DFT results

At the PET-MAD-S 1.6+D3(BJ) (machine-learned potential) level, trigonal RaSb2O6 (#162) shows an elastic tensor component C44 of 44.69 GPa, a Poisson's ratio νH in the Hill approximation of 0.289, a longitudinal sound velocity vl (polycrystalline) of 4.779 km s⁻¹, a polycrystalline shear wave velocity of 2.602 km s⁻¹ and a ΘD (elastic) of 341.0 K. At the revPBE0 level, tetragonal Cs2MgBr4 (#139) shows an elastic tensor component C44 of 4.21 GPa, a highest phonon frequency at q = 0 for the cell used in the calculation of 222.0 cm⁻¹, a Poisson's ratio νH in the Hill approximation of 0.273, a longitudinal sound velocity vl (polycrystalline) of 2.372 km s⁻¹, a polycrystalline shear wave velocity of 1.326 km s⁻¹ and a ΘD (elastic) of 129.0 K. According to PET-OMat-S (machine-learned potential), trigonal Ti2Co2NiSi4 (#164) has an elastic tensor component C44 of 73.36 GPa and a Poisson's ratio νH in the Hill approximation of 0.318. According to SevenNet-l3i5 (machine-learned potential), tetragonal LaYAgCu (#99) has an elastic tensor component C44 of 18.66 GPa, a Poisson's ratio νH in the Hill approximation of 0.360, a longitudinal sound velocity vl (polycrystalline) of 3.471 km s⁻¹, a polycrystalline shear wave velocity of 1.624 km s⁻¹ and a ΘD (elastic) of 188.2 K. At the r2SCAN level, chalcopyrite CuAlTe2 shows an elastic tensor component C44 of 37.01 GPa, a Poisson's ratio νH in the Hill approximation of 0.289, a longitudinal sound velocity vl (polycrystalline) of 4.194 km s⁻¹, a polycrystalline shear wave velocity of 2.286 km s⁻¹ and a ΘD (elastic) of 251.8 K. When CuAlTe2 (I-42d) is measured, the Debye temperature is 303 K (chalcopyrite). At the MACE-MPA-0 (machine-learned potential) level, tetragonal Y5PtAu4 (#123) shows an elastic tensor component C44 of 33.85 GPa, a Poisson's ratio νH in the Hill approximation of 0.326, a longitudinal sound velocity vl (polycrystalline) of 3.585 km s⁻¹, a polycrystalline shear wave velocity of 1.821 km s⁻¹ and a ΘD (elastic) of 213.4 K. At the PET-MAD-S 1.6 (machine-learned potential) level, hexagonal NbMoN2 (#194) shows an elastic tensor component C44 of 233.4 GPa, a Poisson's ratio νH in the Hill approximation of 0.217, a longitudinal sound velocity vl (polycrystalline) of 7.776 km s⁻¹, a polycrystalline shear wave velocity of 4.672 km s⁻¹ and a ΘD (elastic) of 703.3 K. At the PET-MAD-S 1.6+D3(BJ) (machine-learned potential) level, hexagonal SrIn2N2 (#194) shows an elastic tensor component C44 of 39.49 GPa, a Poisson's ratio νH in the Hill approximation of 0.258, a longitudinal sound velocity vl (polycrystalline) of 5.114 km s⁻¹, a polycrystalline shear wave velocity of 2.921 km s⁻¹ and a ΘD (elastic) of 372.7 K. According to EAM (force field), tetragonal Ta2Mo5 (#139) has an elastic tensor component C44 of 105.2 GPa, a Poisson's ratio νH in the Hill approximation of 0.313, a longitudinal sound velocity vl (polycrystalline) of 5.553 km s⁻¹, a polycrystalline shear wave velocity of 2.898 km s⁻¹ and a ΘD (elastic) of 381.6 K. According to r2SCAN, tetragonal Cs2AlHF4 (#123) has an elastic tensor component C44 of 19.46 GPa, an energy of mixing ΔE_mix (reference states: Cs2AlF5 and Cs2AlH5, both in space group P4/mmm) of 26.78 meV/atom, a Poisson's ratio νH in the Hill approximation of 0.251, a longitudinal sound velocity vl (polycrystalline) of 3.598 km s⁻¹, a polycrystalline shear wave velocity of 2.074 km s⁻¹ and a ΘD (elastic) of 249.9 K. According to PET-OMat-S (machine-learned potential), rhombohedral Sc4IrCo2 (#166) has an elastic tensor component C44 of 51.10 GPa, a Poisson's ratio νH in the Hill approximation of 0.335, a longitudinal sound velocity vl (polycrystalline) of 4.759 km s⁻¹, a polycrystalline shear wave velocity of 2.372 km s⁻¹ and a ΘD (elastic) of 304.1 K. According to MACE-MPA-0+D3(BJ) (machine-learned potential), trigonal Li2PtBr6 (#162) has an elastic tensor component C44 of 0.71 GPa and a Poisson's ratio νH in the Hill approximation of 0.334. At the PET-OMat-S (machine-learned potential) level, tetragonal Au2AgAl (#123) shows an elastic tensor component C44 of 42.23 GPa and a Poisson's ratio νH in the Hill approximation of 0.406. According to PET-MAD-S 1.6+D3(BJ) (machine-learned potential), Te2As2Se (R-3m) has an elastic tensor component C44 of 16.32 GPa and a Poisson's ratio νH in the Hill approximation of 0.249. According to PET-OMat-S (machine-learned potential), tetragonal Ir2CoZn (#119) has an elastic tensor component C44 of 134.1 GPa, a Poisson's ratio νH in the Hill approximation of 0.312, a longitudinal sound velocity vl (polycrystalline) of 4.820 km s⁻¹, a polycrystalline shear wave velocity of 2.519 km s⁻¹ and a ΘD (elastic) of 354.3 K. According to MACE-MPA-0 (machine-learned potential), trigonal Ti6Pb2O (#164) has an elastic tensor component C44 of 45.81 GPa, a Poisson's ratio νH in the Hill approximation of 0.335, a longitudinal sound velocity vl (polycrystalline) of 4.804 km s⁻¹, a polycrystalline shear wave velocity of 2.395 km s⁻¹ and a ΘD (elastic) of 313.0 K. According to PET-OMat-S (machine-learned potential), tetragonal IrIn2 (#140) has an elastic tensor component C44 of 39.07 GPa, a Poisson's ratio νH in the Hill approximation of 0.297, a longitudinal sound velocity vl (polycrystalline) of 3.569 km s⁻¹, a polycrystalline shear wave velocity of 1.919 km s⁻¹ and a ΘD (elastic) of 231.6 K. At the EAM (force field) level, tetragonal TiAuAl2 (#123) (remark: doubtful: it relaxed to a cell whose proportions differ from the given one's by over 8%) shows an elastic tensor component C44 of 22.74 GPa and a Poisson's ratio νH in the Hill approximation of 0.381. At the MACE-MPA-0 (machine-learned potential) level, AlSnS2 (R-3m) shows an elastic tensor component C44 of 3.69 GPa and a Poisson's ratio νH in the Hill approximation of 0.340. According to SevenNet-l3i5 (machine-learned potential), Ba2Mg6Si3 (P-62m) has an elastic tensor component C44 of 13.75 GPa, a highest phonon frequency at q = 0 for the cell used in the calculation of 244.5 cm⁻¹, a Poisson's ratio νH in the Hill approximation of 0.294, a longitudinal sound velocity vl (polycrystalline) of 4.591 km s⁻¹, a polycrystalline shear wave velocity of 2.479 km s⁻¹ and a ΘD (elastic) of 276.4 K. At the SevenNet-0 (machine-learned potential) level, rhombohedral Ti3WRu4 (#166) shows an elastic tensor component C44 of 44.31 GPa, a Poisson's ratio νH in the Hill approximation of 0.403, a longitudinal sound velocity vl (polycrystalline) of 5.352 km s⁻¹, a polycrystalline shear wave velocity of 2.160 km s⁻¹ and a ΘD (elastic) of 296.7 K. At the PET-MAD-S 1.6 (machine-learned potential) level, rhombohedral Y4Rh2Au (#166) shows an elastic tensor component C44 of 35.57 GPa, a Poisson's ratio νH in the Hill approximation of 0.389, a longitudinal sound velocity vl (polycrystalline) of 3.605 km s⁻¹, a polycrystalline shear wave velocity of 1.535 km s⁻¹ and a ΘD (elastic) of 180.5 K. At the PET-MAD-S 1.6 (machine-learned potential) level, rhombohedral Pb4SnSe4Te (#166) shows an elastic tensor component C44 of 36.48 GPa, a Poisson's ratio νH in the Hill approximation of 0.289, a longitudinal sound velocity vl (polycrystalline) of 3.141 km s⁻¹, a polycrystalline shear wave velocity of 1.712 km s⁻¹ and a ΘD (elastic) of 182.4 K. As measured, Pb0.8Sn0.2Se0.8Te0.2 (alloy, Fm-3m) has a Debye temperature of 189.3 K (from elastic constants, from measured sound speeds). At the PET-OMat-S (machine-learned potential) level, rhombohedral Nb2AuC (#160) shows an elastic tensor component C44 of 58.82 GPa, a Poisson's ratio νH in the Hill approximation of 0.338, a longitudinal sound velocity vl (polycrystalline) of 4.906 km s⁻¹, a polycrystalline shear wave velocity of 2.426 km s⁻¹ and a ΘD (elastic) of 326.8 K.